According to DFT-PBEsol, NbMoN (P31m) has a bulk modulus of 294 GPa. According to DFT-HSE06, cubic AlCo4Nb (F-43m) (+1.5% strain along the [001] axis, no transverse cell relaxation) has a lowest optical phonon at the zone centre (negative if imaginary) of -37.55 cm⁻¹. At the DFT (LDA) level, V2Cr3 (I4/mmm) shows a density of states within about 0.4 eV of the Fermi level of 0.771 states/eV per atom. According to HISS, orthorhombic LaBr2I (Cmcm) (remark: doubtful: it relaxed to a cell whose proportions differ from the given one's by over 8%) has a bulk modulus of 10 GPa. At the PET-MAD-S 1.6+D3(BJ) (machine-learned potential) level, chalcopyrite ZnSiN2 (4.5 GPa) shows a volume of 9.9 Å³ per atom. At the WC level, monoclinic Au2Rb6IBr3 (C2) shows a calculated band gap of 3.36 eV. At the DFT (LDA) level, monoclinic FeCr3V4 (C2) shows a density of states within about 0.4 eV of the Fermi level of 0.782 states/eV per atom. At the DFT-r2SCAN level, tetragonal Fe2Pt5Ni (I4/mmm) shows a density of states within about 0.2 eV of the Fermi level of 0.642 states/eV per atom, a spin polarisation near the Fermi level of -39.19 % and a largest spin moment on one atom of 3.538 μB. At the HSE06+D3(BJ) level, CuC4N2H4Cl2 (C2/m) (at 3 GPa) shows a calculated band gap of 2.73 eV. According to DFT-r2SCAN, tetragonal Mo7Al (P4/mmm) has a density of 9.359 g/cm³, a mean distance to the nearest neighbour of 2.710 Å, a lattice constant a of 4.422 Å, a lattice constant c of 6.340 Å and a mean distance from the Al site to its 8 nearest neighbours of 2.741 Å. According to SevenNet-l3i5 (machine-learned potential), SiGe4C (I-4m2) (at 3 GPa) has a lowest optical phonon at the zone centre (negative if imaginary) of 80.81 cm⁻¹. According to MACE-MPA-0 (machine-learned potential), monoclinic Cs2TeBr3Cl3 (Cm) has a lowest optical phonon at the zone centre (negative if imaginary) of 12.61 cm⁻¹. According to DFT-HSE06, tetragonal CdCuAgGeS4 (I-4) has a calculated band gap of 1.51 eV. According to HSE06+D3, HfZrS2Se2 (Cm) (+3% uniaxial strain along [010]) has a lowest optical phonon at the zone centre (negative if imaginary) of 61.64 cm⁻¹. At the r²SCAN+D3(BJ) level, trigonal HgB2C8As8 (P-3m1) shows a density of 3.089 g/cm³, a mean distance to the nearest neighbour of 1.684 Å, a lattice constant a of 9.131 Å, a lattice constant c of 6.833 Å and a mean distance from the As site to its first shell of neighbours of 1.675 Å. At the HSE06+D3(BJ) level, Hf2TiSSe5 (Cm) (at 6 GPa) shows a density of states within about 0.2 eV of the Fermi level of 0.063 states/eV per atom. At the DFT-PBEsol level, tetragonal Al3NiCoRu (P4mm) (+1% equibiaxial strain in (110)) (remark: without LO-TO splitting) shows a top optical phonon of 382 cm⁻¹. At the DFT-PBEsol level, triclinic Hg2Ag2P2Se3S5 (P1) (remark: doubtful) shows a mean electronic relative permittivity of 8.937 and a long-wavelength refractive index (mean over directions) of 2.990. According to DFT-PBEsol, YZn2Ga2 (I4/mmm) (at 4.5 GPa) has a lowest optical phonon at the zone centre (negative if imaginary) of 84.56 cm⁻¹. At the DFT-r2SCAN level, monoclinic Ti4PAsBiSb (P2/m) (+3% equibiaxial strain in (001)) shows a lattice constant a of 6.678 Å, a lattice constant b of 3.799 Å, a lattice constant c of 6.630 Å, a density of 6.572 g/cm³, a mean distance to the nearest neighbour of 2.573 Å and a shortest distance from P to its first shell of neighbours of 2.413 Å. According to DFT-PBEsol, orthorhombic ScYB4 (Pmma) (superlattice period 2 + 2) has a calculated band gap of 0.00 eV. According to WC, trigonal LaSc (P-3m1) (remark: doubtful: it includes the strain energy of another functional's geometry) has an energy of formation of 0.08 eV per atom. According to LDA+SOC, NaCeS2 (R-3m) has a net moment of 0.24 μB per atom. At the WC level, BN (F-43m) (+1.5% shear strain between [110] and [001]) shows a calculated smallest direct gap of 8.600 eV. When BN (hexagonal (h-BN), P63/mmc) is measured, the smallest direct gap is 6.4 eV (film, 300 K, photocurrent spectroscopy).